## rock-salt PbSe (Fm-3m)
GGA-PBE results
average volume per atom: 30.6 Å^3/atom
experiment: volume 28.67 Å³/atom (298 K, diffraction)

## Ir2TlSi2 (P-3m1)
TPSS results
calculated band gap E_g: 0.00 eV